Calculated properties

K$_{2}$Ni$_{2}$O$_{3}$ in P4$_{3}$2$_{1}$2 | PBE+U | largest local magnetic moment (spin contribution) 1.730 μ_B
Sr$_{2}$UMnO$_{6}$ in Fm-3m | DFT-HSE06 | largest local magnetic moment (spin contribution) 1.953 μ_B
Ni$_{4}$S in I-42m, with the lattice vectors of Pd$_{4}$S | HISS | largest local magnetic moment (spin contribution) 0.822 μ_B
Ta$_{2}$Co$_{3}$NiSi$_{4}$ in C222 | WC (remark: doubtful: the smearing may have much effect on the result) | largest local magnetic moment (spin contribution) 0.001 μ_B
Ba$_{2}$Ni$_{3}$Sb$_{2}$O$_{2}$ in I4/mmm | DFT-PBEsol (remark: doubtful) | largest local magnetic moment (spin contribution) 0.566 μ_B
CrSiTe$_{3}$ in R-3 | DFT (LDA) | largest local magnetic moment (spin contribution) 2.852 μ_B [measured: ordered moment = 2.8 μB (rhombohedral van der Waals layered, single crystal, for Cr, 2 K, isothermal magnetization)]
LaFeO$_{3}$ in Imma | PBEsol+U | largest local magnetic moment (spin contribution) 4.262 μ_B [measured: LaFeO3 (orthorhombic perovskite, Pnma): ordered moment = 4.6 μB (for Fe)]
CoMnVS$_{4}$ in Cm, 120° spiral spin structure | DFT-PBEsol | largest local magnetic moment (spin contribution) 1.044 μ_B | energy difference ΔE with respect to the FM-initialised solution 49.56 meV per Mn atom | density of states within about 0.4 eV of the Fermi energy 0.615 states/eV per atom
Zr$_{2}$Ti$_{2}$CrN$_{5}$ in Cm, parallel spins | WC | largest local magnetic moment (spin contribution) 2.004 μ_B
CoWF$_{6}$ in R-3, with the lattice vectors of CoCrF$_{6}$ | DFT-HSE06 | largest local magnetic moment (spin contribution) 2.747 μ_B
FeBr$_{2}$ in C2/m | DFT-HSE06 (remark: not the ground state) | largest local magnetic moment (spin contribution) 3.697 μ_B [measured: FeBr2 (hexagonal, P-3m1): ordered moment = 4.4 μB (for Fe, neutron diffraction)]
NpB6 in P4/mmm | DFT-HSE06 | largest local magnetic moment (spin contribution) 3.745 μ_B
TlTiSe$_{2}$ in C2/c | Hartree-Fock | largest local magnetic moment (spin contribution) 1.118 μ_B
FeTeCl7 in P1 | DFT-r2SCAN | largest local magnetic moment (spin contribution) 3.874 μ_B
MoPO5 in C2/c, at 2 GPa | DFT-HSE06 | largest local magnetic moment (spin contribution) 0.876 μ_B
monoclinic Mo4ReS9Te in Cm, monoclinic | HSE03 | largest local magnetic moment (spin contribution) 0.582 μ_B
Mg$_{4}$NiO$_{5}$ in C2/m, parallel spins | DFT-HSE06 | largest local magnetic moment (spin contribution) 1.696 μ_B
Fe$_{3}$Sn in P6$_{3}$/mmc, +0.5% uniaxial strain parallel to [1-100] | HISS (remark: doubtful: the cells may be in different spin or electronic states, so their differences needn't come from the stated change) | largest local magnetic moment (spin contribution) 3.011 μ_B [measured: unstrained Fe3Sn (P63/mmc): ordered moment = 2.27 μB (single crystal, for Fe, 2 K, SQUID saturation magnetisation per Fe)]
CrRuP in Pnma, (001) in-plane biaxial strain of +2.4%, no out-of-plane cell relaxation | DFT-PBEsol | largest local magnetic moment (spin contribution) 2.570 μ_B | E$_{strain}$ 19.32 meV/atom | average in-plane stress (tensile positive) 9.775 GPa
Rb$_{2}$MoOCl$_{5}$ in I4mm, with the lattice vectors of K$_{2}$MoOCl$_{5}$ | HLE17 | largest local magnetic moment (spin contribution) 0.981 μ_B
Sr$_{2}$HfNiO$_{6}$ in P4/mmm, under biaxial strain of -2.25% in the (110) plane | DFT-r2SCAN | largest local magnetic moment (spin contribution) 0.587 μ_B | average in-plane stress (tensile positive) -7.979 GPa
CsNa$_{2}$Mn$_{2}$F$_{7}$ in I4/mmm | DFT-r2SCAN | largest local magnetic moment (spin contribution) 4.590 μ_B
Cd$_{3}$Dy in I4/mmm, +1.2% uniaxial strain parallel to [110] | DFT-PBEsol (remark: doubtful: the cells may differ in a second way, such as a distortion that only some of them made, so their differences needn't come from the stated change) | largest local magnetic moment (spin contribution) 4.536 μ_B
InGaCrAlO$_{6}$ in R3, ++− spin pattern | HISS | largest local magnetic moment (spin contribution) 2.442 μ_B | E − E(FM start) -0.256 meV per Cr atom